Simulation summary

According to PBEsol, BaGaTaO5 in C2/c, #15 has an enthalpy of formation of -2.73 eV per atom.
According to PET-OMat-S (machine-learned potential), TiPdGe in P-62m, #189 (+1% uniaxial strain along [11-20]) has a strain energy per atom of 0.545 meV/atom and an applied uniaxial stress (σ > 0 for tension) of 1.161 GPa.
At the PET-OMat-S (machine-learned potential) level, In4P2AsSb in I-4 shows an enthalpy of formation of -0.18 eV per atom.
At the r²SCAN+SOC level, TaZnRhAl in F-43m, #216 shows a near-Fermi-level density of states (DOS, window half-width ≈ 0.2 eV) of 0.542 states/eV per atom and a mean Fermi velocity ⟨vF⟩ of 3.813 10⁵ m/s.
According to evGW@r²SCAN, MgSnSe2 in R-3m has a theoretical band-gap energy of 0.68 eV.
At the PET-OMat-S (machine-learned potential) level, MgCdHg4Te6 in P3m1, #156 (+1.5% biaxial strain in the (0001) plane, other dimensions held) shows a strain energy per atom of 4.111 meV/atom and a mean biaxial stress (tension positive) of 1.171 GPa.
According to LDA, lanthanum tantalate in I4_1/a, #88 has a volume of 13.4 Å^3/atom. Measurements on LaTaO4 (Cmc21) find a volume of 13.70 Å³/atom (diffraction).
At the LDA level, Ga6As5Sb in P-4m2, #115 shows a theoretical band-gap energy of 0.21 eV.
At the PBEsol+D3(BJ) level, AlAsSiSe in P3m1, #156 shows a volume of 22.4 Å^3/atom.
At the HSE06 level, LaPtSi3 in I4mm, #107 shows a theoretical band-gap energy of 0.00 eV.
At the PET-OMat-S (machine-learned potential) level, SrPd2In in P6_3/mmc, #194 (-1% uniaxial strain along [11-20]) shows a softest optical mode frequency at q = 0 (negative if unstable) of 37.58 1/cm.
According to r²SCAN+D3(BJ)-ATM, ordered Sn0.75Ge0.25O2 in P-4m2, #115 (+2% biaxial strain in the (110) plane) has a volume of 13.0 Å^3/atom.
At the PET-OMat-S (machine-learned potential) level, SrIr3B2 in P6/mmm, #191 shows a softest optical mode frequency at q = 0 (negative if unstable) of 88.02 1/cm.
At the PBEsol level, CsO3Br in R3m, #160 shows a theoretical minimum direct energy gap of 3.919 eV.
At the AM05 level, SrMg2As2O8 in R-3, #148 shows a hole effective mass (harmonic mean over directions) of 2.923 m₀.
According to r2SCAN, TaPd in P4/nmm, #129 (+1.6% uniaxial strain along [100], other dimensions held) has a mean distance to the closest neighbouring atom of 2.709 Å, a smallest first-neighbour distance of tantalum of 2.709 Å and a maximum first-shell Ta–neighbour separation r_max of 3.340 Å.
At the PBEsol level, YZr2Pt2Rh in I4mm shows a calculated density of 11.22 g/cc, a mean distance to the closest neighbouring atom of 2.815 Å, an a of 4.698 Å, a unit cell dimension c of 20.49 Å, a mean interatomic distance between rhodium and its 13 nearest neighbouring atoms of 3.038 Å and a mean interatomic distance between platinum and its 13 nearest neighbouring atoms of 3.052 Å.
At the OFR2 level, Zr6PtBiSb in P-6, #174 shows an enthalpy of formation of -0.68 eV per atom.
At the rVV10 level, ordered Al2Hf0.5Zr0.5N2 in P2/m, #10 shows a bulk modulus K of 162 GPa.
At the rev-vdW-DF2 level, Sc4InAlN6 in C2/m, #12 shows a theoretical band-gap energy of 0.93 eV.
According to PET-OMAD-S (machine-learned potential), Tl5Br3I2 in C2/m has a bulk modulus K of 16 GPa.
At the r2SCAN level, BaSr2O3 in P-3m1, #164 shows a softest optical mode frequency at q = 0 (negative if unstable) of 67.19 1/cm, a mean phonon thermal conductivity κph at a temperature of 300 K of 4.287 W/(m·K), a κL perpendicular to c at room temperature of 4.333 W/(m·K), a c-axis lattice thermal conductivity at room temperature of 4.194 W/(m·K) and a lattice thermal conductivity (κxx + κyy + κzz)/3 at room temperature with one isotope per element of 4.296 W/(m·K).
At the WC level, La2HfN in Immm, #71 (remark: doubtful: it includes the strain energy of another functional's geometry) shows an enthalpy of formation of -0.82 eV per atom.
According to GFN1-xTB (tight binding), ordered Ga0.75Al0.25As0.75Sb0.25 in R3m, #160 (+2.4% shear strain between [0001] and [1-100]) (remark: without LO-TO splitting) has a highest-frequency Γ mode without LO–TO splitting of 325 1/cm.
At the HSE06 level, ZrTiPbN2 in Cmcm (on the lattice of ZrTiPbO2) shows a softest optical mode frequency at q = 0 (negative if unstable) of 41.21 1/cm.
At the MS1 level, AgAlSe2 in Pmn21 shows an enthalpy of formation of -0.55 eV per atom.
At the r2SCAN level, FrPdS2 in Cmcm, #63 shows a softest optical mode frequency at q = 0 (negative if unstable) of 18.76 1/cm.
At the PBEsol on HSE06 bands + SOC level, NbRuBi in F-43m, #216 shows a direction-averaged μe at room temperature of 331.3 cm²/(V s) and a μp at room temperature (isotropic average) of 108.0 cm²/(V s).
At the PET-OMAD-S (machine-learned potential) level, half-Heusler ScAuSn in F-43m, #216 (at 6 GPa) shows a volume of 20.8 Å^3/atom. As measured, ScAuSn (F-43m) at ambient pressure has a volume of 22.04 Å³/atom (diffraction).
According to PBE0@PBE, ordered Mg0.5Hg0.5S in P-4m2, #115 (at 1 GPa) has a theoretical minimum direct energy gap of 2.864 eV.
According to PBE0, ordered CdS0.25Se0.25Te0.5 in P-42m, #111 (+6.75% shear strain between [001] and [100]) has a theoretical minimum direct energy gap of 1.727 eV.
At the GLLB-SC level, ordered Cd0.5Zn0.5Se0.5Te0.5 in R3m, #160 (-0.8% biaxial strain in the (10-10) plane) shows a theoretical band-gap energy of 1.39 eV.